Simulation summary

Formula & Symmetry & Case & Theory & Result & measured \\
\hline
InTeF$_7$ & P2$_1$, No. 4 & - & an optimally tuned hybrid with spin-orbit coupling & calculated band gap E$_g$ 7.6 eV & - \\
ThZnSbN & P4/nmm, No. 129 & - & r²SCAN & cell volume per atom 21 A^3/atom & - \\
SrZnSb$_2$ & Pnma, No. 62 & - & PBE & cell volume per atom 28 A^3/atom & volume = 28.08 Å³/atom (diffraction) \\
Mn5Co2PtAs2 & P42/mmc & - & r²SCAN & formation energy per atom -0.4 eV per atom & - \\
LiMgNi$_5$Sb$_2$ & P3m1, No. 156 & - & r²SCAN & magnetic moment 0.0 Bohr magnetons per atom & - \\
ScRh$_6$Si$_3$P & P$\bar{6}$m2, No. 187 & - & r²SCAN & cell volume per atom 14 A^3/atom & - \\
α-Al$_2$O$_3$ & - & - & r2SCAN, quasi-harmonic to first order & r2SCAN-calculated average linear thermal expansivity at room temperature 5.6 ppm/K; average linear thermal expansion coefficient from 300 to 1000 K calculated with r2SCAN 7.7 ppm/K; thermodynamic Gruneisen parameter γ$_{th}$ at room temperature from the r2SCAN meta-GGA 1.36; α$_V$ B$_T$ (300 K, r²SCAN) 4.18 MPa/K & linear thermal expansion coefficient = 8 10⁻⁶/K (corundum (α), 293 to 1273 K), Grüneisen parameter = 1.34 (300 K, from measured expansion) \\
CaFe$_2$Co$_2$B$_4$ & P$\bar{4}$, No. 81 & no spin & r²SCAN & G 140 GPa; Young modulus 347 GPa & - \\
TaNbS4 & R3m & - & r2SCAN+rVV10 & site magnetic moment (max.) 0.45 μ_B; μ$_{0M}$ 0.15 T; magnitude of the spin polarisation P at the Fermi energy 64 %; E(lowest non-FM order) − E(FM) 1 meV per magnetic atom & - \\
Cu$_3$HgS$_3$ & Pm, No. 6 & - & r²SCAN & formation energy per atom -0.2 eV per atom & - \\
SrGe(BO$_3$)$_2$ & P2$_1$/c, No. 14 & - & r²SCAN & formation energy per atom -2.5 eV per atom & - \\
Gd$_4$CH$_2$Se$_3$ & P6$_3$/mmc, No. 194 & - & PBE & site magnetic moment (max.) 6.89 μ_B; μ$_{0M}$ 0.00 T; E(lowest non-FM order) − E(FM) -2 meV per magnetic atom & - \\
Rb$_2$O$_2$ & Pnma, No. 62 & - & r²SCAN & G 12 GPa; Young modulus 32 GPa & - \\
BiHg$_3$Se$_4$Br & P6$_3$mc, No. 186 & - & r2SCAN+D4 & density 7.75 g/cm3; energy above the convex hull of competing phases 34 meV/atom & - \\
α-Cs$_2$MoO$_4$ & - & - & HSE06 & cell volume per atom 24 A^3/atom & volume = 23.15 Å³/atom (diffraction) \\
Ta$_4$V$_2$N$_3$ & C2/m, No. 12 & - & r²SCAN & formation energy per atom -1.0 eV per atom & - \\
MnFeAs & P$\bar{6}$2m, No. 189 & transition: Curie & PBE force theorem, mean field & mean-field T$_C$ from force-theorem exchange parameters 1032 K & - \\
Pd$_3$P$_2$S$_8$ & P$\bar{3}$m1, No. 164 & - & PBE & cell volume per atom 27 A^3/atom & volume = 22.54 Å³/atom (diffraction) \\
CsTaS$_3$ & P6$_3$mc, No. 186 & - & HSE06 & calculated E$_g$ (direct) 1.06 eV & - \\
Ni$_6$ZnSn & P$\bar{6}$m2, No. 187 & - & r²SCAN & density 9.40 g/cm3; density of states at the Fermi energy 0.97 per eV per atom & - \\
Ca$_5$Bi$_3$O$_{12}$ & P$\bar{6}$2m, No. 189 & - & r²SCAN & magnetic moment 0.0 Bohr magnetons per atom & - \\
LuOCl & P4/nmm & - & PBE & formation energy per atom -3.0 eV per atom & LuOCl (R-3m): formation enthalpy = -987.3 kJ/mol, or -3.411 eV/atom (solution calorimetry in 1.000 N HCl) \\
Hf$_2$VAl$_3$ & P6$_3$/mmc, No. 194 & no spin & r²SCAN & density 7.88 g/cm3; cohesion energy 5.09 eV per atom; density of states at the Fermi energy 0.95 per eV per atom & - \\
RbNaIn2Te4 & R-3m & - & HSE06 & calculated band gap E$_g$ 0.8 eV & - \\
Si$_2$ON$_2$ & C2/c, No. 15 & no spin & r²SCAN & formation energy per atom -1.5 eV per atom & Si2ON2 (Cmc21): formation enthalpy = -888 kJ/mol, or -1.84 eV/atom (powder, 298.15 K, Knudsen-cell mass spectrometry) \\
Cu$_4$SiAs$_2$P$_6$ & P$\bar{1}$, No. 2 & - & r2SCANh & calculated band gap E$_g$ 1.7 eV & - \\
SrLaGaO4 & I4mm & - & HSE06 & calculated band gap E$_g$ 4.8 eV & - \\
Na$_3$Cr$_4$O$_8$ & R$\bar{3}$m, No. 166 & - & r²SCAN & cell volume per atom 10 A^3/atom & - \\
ordered Na$_{0.5}$Li$_{2.5}$P & R$\bar{3}$m, No. 166 & - & LAK & calculated E$_g$ (direct) 2.93 eV & - \\
Pd$_4$In & I4/m, No. 87 & - & r²SCAN & calculated band gap E$_g$ 0.0 eV & - \\
NaCoF4 & Fdd2 & - & r2SCAN+U & E(lowest non-FM order) − E(FM) -40 meV per magnetic atom & - \\
Cs$_2$Mn$_3$Cl$_{12}$ & P$\bar{4}$m2, No. 115 & - & PBE & formation energy per atom -1.2 eV per atom & - \\